{"compound": "LaPt2Ge2", "space_group": "I4/mmm", "method": "r2SCAN+rVV10+SOC", "D(E) averaged from about 0.2 eV below to about 0.2 eV above EF [states/eV per atom]": 0.566}
{"compound": "InYMgSiO6", "space_group": "R3", "method": "HSE06+BSE", "RI at 589 nm (incl. excitons)": 2.012}
{"compound": "NbLaBa2O6", "space_group": "C2/m", "system": "+1% axial strain in the [010] direction", "method": "PBEsol", "volume per atom [A^3/atom]": 15.9, "measured": "unstrained NbLaBa2O6 (C2/m): volume = 15.61 Å³/atom (300 K, diffraction)"}
{"compound": "ZnAg2SiSTe3", "space_group": "Cm", "method": "B3LYP", "volume per atom [A^3/atom]": 29.3}